Computed values

Crystal & Space group & Case & Method & Remark & Result & lab value \\
\hline
Mg2Zn3SeTe4 & R3m & - & vdW-DF-cx & - & average volume per atom 29.1 Å^3/atom & - \\
SnSi7 & R3 & - & DFT (PBEsol) & - & formation energy 0.16 eV/atom & - \\
tetragonal Ga$_{2}$Fe$_{3}$V$_{3}$C$_{2}$ & P-4m2 & - & MACE-MPA-0 (machine-learned potential) & - & formation energy -0.20 eV/atom & - \\
monoclinic InB$_{5}$N$_{4}$As$_{2}$ & Cm & - & rev-vdW-DF2 & doubtful: the cell's symmetry or starting geometry may have kept it from a lower structure & electronic DOS in a window of about ±0.4 eV centered on the Fermi energy 0.095 states/eV per atom & - \\
ordered MoSeTe$_{0.5}$S$_{0.5}$ & - & ultrathin sheet, in-plane strain: +0.75%, biaxial & RPBE & - & workfunction 4.87 eV & - \\
Ca3NiReSe7 & I4mm & at 3 GPa & DFT (PBEsol) & - & electronic DOS in a window of about ±0.4 eV centered on the Fermi energy 0.537 states/eV per atom & - \\
trigonal MnCdTe$_{2}$ & P-3m1 & - & PBE+SOC & - & magnetic moment 1.21 μ_B/atom & - \\
trigonal SrGe$_{2}$Si$_{2}$ & P-3m1 & - & r2SCAN meta-GGA & - & softest optical mode frequency at q = 0 (negative if unstable) 108.8 cm-1 & - \\
Ruddlesden-Popper Ba2PbO4 & I4/mmm & - & DFT (PBE) & - & cell length a 4.377 Å; c 13.38 Å; crystallographic density D$_{x}$ 7.070 g cm⁻³; average nearest-neighbor distance 2.297 Å & a = 4.305, c = 13.273 Å (K2MgF4 type), density = 7.34 g/cm³ (tetragonal) \\
cubic PdCs$_{2}$F$_{6}$ & Fm-3m & +2% axial strain in the [111] direction & SCAN & - & conduction-band effective mass 3.25 m_e & - \\
Ga3AlO6 & Cm & -3% biaxial strain in the (001) plane & DFT (PBEsol) & - & cell length a 11.79 Å; unit cell dimension b 2.917 Å; c 5.900 Å; crystallographic density D$_{x}$ 5.600 g cm⁻³; average nearest-neighbor distance 1.845 Å; minimum first-shell distance around O 1.821 Å & - \\
2H-GaCuO$_{2}$ & P6$_{3}$/mmc & +1.5% isotropic strain within the (0001) plane & DFT (PBEsol) & - & average volume per atom 11.2 Å^3/atom & unstrained GaCuO2 (R-3m): volume = 11.32 Å³/atom (diffraction) \\
CuPbVF7 & C2 & - & r2SCAN meta-GGA & - & magnetic moment 0.29 μ_B/atom & - \\
BiTeCl & - & ultrathin sheet, uniaxially strained by +1.6% along a shortest lattice vector, transverse dimensions unchanged & DFT (PBEsol) & doubtful & ionization energy 5.93 eV & - \\
orthorhombic GeTaCSn & Pmm2 & - & DFT (PBE) & - & electronic DOS in a window of about ±0.2 eV centered on the Fermi energy 0.571 states/eV per atom & - \\
tetragonal AlNbC$_{2}$ & P4/mmm & - & TPSS & - & electronic DOS in a window of about ±0.2 eV centered on the Fermi energy 0.231 states/eV per atom; Fermi-surface average of v$_{F}$ 4.822 10⁵ m/s & - \\
CrVCl$_{6}$ & - & ultrathin sheet, in-plane strain: +3%, biaxial & r2SCAN meta-GGA & - & highest spin magnetic moment among all atomic sites 2.969 Bohr magnetons & - \\
tetragonal LaSi$_{2}$NbO$_{8}$ & I-4m2 & +0.8% isotropic strain within the (100) plane & DFT (PBEsol) & - & c 6.034 Å; crystallographic density D$_{x}$ 4.826 g cm⁻³; average nearest-neighbor distance 1.748 Å; minimum first-shell distance around Si 1.640 Å; largest Si–ligand distance in the first coordination shell 1.667 Å; ε$_{zz}$ (z normal to the (100) plane) -0.405 % & - \\
monoclinic BiBaO$_{3}$ & C2/m & +1% isotropic strain within the (001) plane & DFT (PBEsol) & - & average volume per atom 16.6 Å^3/atom & unstrained BiBaO3 (C2/m): volume = 16.35 Å³/atom (diffraction) \\
SiGe & P21/m & -1% biaxial strain in the (001) plane & r2SCAN meta-GGA & - & hole effective mass (harmonic mean over directions) 0.164 m_e; strain energy E$_{s}$ 2.684 meV per atom; mean in-plane stress (negative in compression) -2.038 GPa & - \\
trigonal HgTe & P3$_{2}$21 & - & PBEsol+D3(BJ) & doubtful: the gap is so narrow that the bands may be inverted & conduction-band effective mass 0.28 m_e & HgTe (cubic, F-43m): electron mass = 0.03 m_e \\
TiTaW2N4 & P3m1 & - & DFT (PBE) & - & cell length a 3.078 Å; c 12.02 Å; crystallographic density D$_{x}$ 10.99 g cm⁻³; average nearest-neighbor distance 1.962 Å; minimum first-shell distance around Ta 1.993 Å; largest Ta–ligand distance in the first coordination shell 2.110 Å & - \\
tetragonal Ag$_{2}$KPS$_{4}$ & I-42m & - & DFT (PBE) & - & softest optical mode frequency at q = 0 (negative if unstable) 24.04 cm-1 & - \\
tetragonal AlAg$_{2}$Ru$_{2}$As & P4mm & - & DFT (PBEsol) & - & crystallographic density D$_{x}$ 8.898 g cm⁻³; average nearest-neighbor distance 2.511 Å; cell length a 3.909 Å; c 6.348 Å; mean Ru-site bond distance (CN = 4) 2.480 Å & - \\